Calculated properties

In experiments on unstrained Cu3Sn (Cmcm), the band gap is 0 eV (metallic, no gap). At the TM level, ε-Cu3Sn in Pmmn, #59 (-1.2% equibiaxial strain in (010)) shows a calculated E_gap of 0.0 eV.
According to PET-OMAD-S (machine-learned potential), Sn3Ge4 in R-3m, #166 (remark: metallic, and in good metals electrons carry most of the heat; the lattice part leaves out scattering by electrons, so may be too high) has a minimum optical phonon frequency ω_min at the Γ point (imaginary modes negative) of 22.05 1/cm, a directionally averaged lattice thermal conductivity κL at 300 K of 10.46 W/m·K, a basal-plane (⊥ c) lattice thermal conductivity at T = 300 K of 11.78 W/m·K, a c-axis component of the lattice thermal conductivity tensor at 300 K of 7.813 W/m·K and an average κL at 300 K (isotopically pure) of 11.03 W/m·K.